Simulation summary

HgGeN2 [P3m1] (lattice fixed to that of CdGeN2) was studied in DFT-PBE, where its theoretical band gap Eg equals 0.00 eV. Within DFT-HSE06, a sheet of MoSeTe is found to have a theoretical band gap Eg of 1.62 eV. Within PBE0@PBE, hexagonal GaP is found to have a theoretical band gap Eg of 2.70 eV. When GaP (wurtzite, P63mc) is measured, the band gap is 2.13 eV (nanostructure, 4 K). cubic perovskite CsCaCl3 [Pm-3m] (-3% biaxial strain in the (110) plane) was studied in HSEsol, where its theoretical band gap Eg equals 6.57 eV.